Task: estimate the r²SCAN+rVV10 result for C2Cl2FNS [#19] (+1.2% biaxial strain in the (001) plane).
Answer: V/N 19.5 A^3/atom
In experiments on unstrained C2Cl2FNS (P212121), the volume is 20.56 Å³/atom (193 K, diffraction).

Q: What does DFT-HSE06 give for NiAs-type magnesium telluride?
A: The a is 4.196 Å, the c-axis length is 6.830 Å, the density is 4.844 g/cm³, the average distance from each atom to its closest neighbor is 2.964 Å, the shortest Te–neighbor distance in the first coordination shell is 2.964 Å and the maximum distance from Te to its first-shell neighbors is 2.964 Å.
When MgTe (wurtzite, P63mc) is measured, the density is 3.85 g/cm³.

Q: What does DFT (LDA) give for Ga2B3N3P2 [#119]?
A: The calculated band gap is 0.00 eV.

Q: What does DFT-HSE06 give for Ru6WTa5 [#71]?
A: The electronic DOS in a window of about ±0.4 eV centered on the Fermi energy is 0.397 states/eV per atom.

Q: What does DFT-HSE06 give for monoclinic Cu2SiS3?
A: The calculated band gap is 2.52 eV.
As measured, it has a band gap of 2.56 eV (powder).

Task: estimate the MS1 result for Al4Ga2N5P [#156].
Answer: reflectivity R(λ = 589 nm) 15.53 %, n(589 nm) 2.295, extinction coefficient at 589 nm 0.102, n(193 nm) 2.520 and extinction coefficient at 193 nm 1.418

Task: estimate the r²SCAN+D3(BJ) result for Bi4P2Se3 [#164].
Answer: calculated band gap 0.51 eV

Task: estimate the DFT-PBEsol result for HgBaKSb [#129].
Answer: calculated band gap 0.75 eV